At the rigid-ion Morse (force field) level, tetragonal ordered Sr0.8Ca0.2O in #87 shows an elastic constant C44 of 30.85 GPa, a Poisson's ratio (Hill average) of 0.268, a longitudinal speed of sound in a polycrystal of 5.446 km/s, a transverse speed of sound in a polycrystal of 3.064 km/s and an elastic Debye temperature of 400.2 K.

At the DFT (PBEsol) level, tetragonal FeN in #139 shows a density of states within about 0.4 eV of the Fermi level of 1.145 states/eV per atom, a shear modulus (Hill average) of 86.05 GPa, a Young's modulus (Hill average) of 231.5 GPa, a largest spin moment on one atom of 1.999 μB, a Poisson's ratio (Hill average) of 0.345 and a longitudinal speed of sound in a polycrystal of 7.125 km/s.

According to CAM-B3LYP, Pb3Sn3S4Se2 in P3m1 (-3% uniaxial strain along [11-20], other dimensions held) (remark: doubtful: it relaxed to a cell whose proportions differ from the given one's by over 8%) has a calculated smallest direct gap of 3.168 eV, an energy relative to the unstrained cell of 5.978 meV/atom and a uniaxial stress, positive in tension of -2.262 GPa.

According to WC, cubic LiS in #216 (remark: doubtful: it includes the strain energy of another functional's geometry) has an energy of formation of -0.30 eV/atom.

According to MGGAC, cubic AlN in #216 (+3% shear strain between [110] and [001]) has a calculated smallest direct gap of 5.271 eV. As measured, AlN (F-43m) has a smallest direct gap of 5.93 eV (film, spectroscopic ellipsometry).

At the PBEsol+SOC level, NiAgPd2Au2 in P3m1 (on the lattice of NiAgPd2In2) shows a net moment of 0.07 μB/atom.

At the DFT (PBEsol) level, rhombohedral Ag2InBiI6 in #146 shows an elastic constant C13 of 10.44 GPa, an elastic constant C33 of 10.35 GPa, an elastic constant C44 of 4.92 GPa, a Poisson's ratio (Hill average) of 0.343, a longitudinal speed of sound in a polycrystal of 1.834 km/s and a transverse speed of sound in a polycrystal of 0.897 km/s.

At the DFT (PBEsol) level, Mg7Sn in P-6m2 (remark: doubtful) shows a density of states within about 0.2 eV of the Fermi level of 0.453 states/eV per atom.

According to r²SCAN+D3(BJ), monoclinic ZrPtSe3Te in #8 (at 1 GPa) has a longest distance from Se to its first shell of neighbours of 2.785 Å and a change in volume of -3.198 %.

According to DFT (r2SCAN), tetragonal RePd5Ge in #123 (remark: doubtful: the run may have ended in a false, metastable or unconverged electronic or spin state) has an energy of formation of -0.02 eV/atom.

According to hybrid DFT (HSE06), Ag2Zn2AlGaSe6 in P1 has an energy of formation of -0.72 eV/atom.

According to AM05+SOC, tetragonal MnPd2PtNi4 in #123 has a calculated band gap of 0.00 eV.

At the hybrid DFT (HSE06) level, rhombohedral Mg2In3MnS8 in #166 (at 1 GPa) shows a calculated band gap of 0.00 eV.

At the DFT (LDA) level, tetragonal La2Cu3AlSn4 in #115 shows a volume of 20.8 Å³/atom.

At the DFT (r2SCAN) level, MgNa2SnS4 in I-4 shows a bulk modulus of 28 GPa.

According to r²SCAN+rVV10, orthorhombic CdFe2O4 in #74 has an energy of formation of -1.52 eV/atom. Experimentally, CdFe2O4 (Fd-3m) has a formation enthalpy of -1065 kJ/mol (298 K).

According to DFT (r2SCAN), RbCeS2 in R-3m (+2.25% shear strain between [11-20] and [0001]) has a net moment of 0.25 μB/atom.

At the DFT (r2SCAN) level, orthorhombic LiTaS3 in #62 (+1% biaxial strain in the (010) plane) shows a calculated smallest direct gap of 1.035 eV.

According to MACE-MPA-0 (machine-learned potential), rhombohedral Mg3WO6 in #146 has a bulk modulus of 140 GPa.

At the hybrid DFT (HSE06) level, Ta2Se3 in P21/m (-1.5% biaxial strain in the (100) plane) shows a density of states within about 0.2 eV of the Fermi level of 0.272 states/eV per atom, an energy relative to the unstrained cell of 4.568 meV/atom and a mean in-plane stress, positive in tension of -2.813 GPa.

According to HSE12, orthorhombic ordered Sn0.6Si0.1Ge0.3 in #44 has a calculated band gap of 0.00 eV.

At the hybrid DFT (HSE06) level, Ga2Al3N4P in I-4m2 shows a calculated band gap of 0.83 eV.

At the DFT (r2SCAN) level, trigonal Mg2CdZnO4 in #156 (-1.2% biaxial strain in the (0001) plane) shows a lattice constant a of 3.285 Å, a lattice constant c of 10.88 Å, a density of 4.742 g/cm³, a mean distance to the nearest neighbour of 1.986 Å, a shortest distance from Zn to its first shell of neighbours of 1.961 Å and a longest distance from Zn to its first shell of neighbours of 1.993 Å.

According to DFT (PBEsol), MnCuZn6 in P4/mmm (+2% biaxial strain in the (001) plane) has a calculated band gap of 0.00 eV.

According to SOGGA, tetragonal Sr2Lu2O5 in #123 has a calculated band gap of 2.08 eV.

At the LAK level, monoclinic Ag2CO3 in #11 (+0.75% uniaxial strain along [100]) (remark: doubtful) shows a hole mass (harmonic mean over directions) of 1.279 m_e.

At the MS2 level, cubic RuIr3 in #221 shows a calculated band gap of 0.00 eV.

According to mBEEF, tetragonal LaMnTiSn2 in #119 (remark: doubtful: it includes the strain energy of another functional's geometry) has an energy of formation of -0.47 eV/atom.

According to DFT (PBEsol), orthorhombic Mg3TeSe2 in #71 (-2% biaxial strain in the (010) plane) has a calculated smallest direct gap of 0.921 eV.

At the DFT (r2SCAN) level, hexagonal PtNi7 in #187 (+1.5% uniaxial strain along [11-20], other dimensions held) shows a net moment of 0.68 μB/atom.

At the DFT (r2SCAN) level, monoclinic MnOsSi2 in #4 shows a density of states within about 0.2 eV of the Fermi level of 0.569 states/eV per atom, a spin polarisation near the Fermi level of 6.41 % and a largest spin moment on one atom of 2.404 μB.

According to hybrid DFT (HSE06), orthorhombic Sr2BiI in #74 has a calculated band gap of 0.88 eV.